C6H6N4NiS2 (P212121): theory against experiment

Volume. Calculations give 12.29 Å³/atom with r2SCAN+rVV10. In the lab it is 13.13 Å³/atom (293 K, diffraction).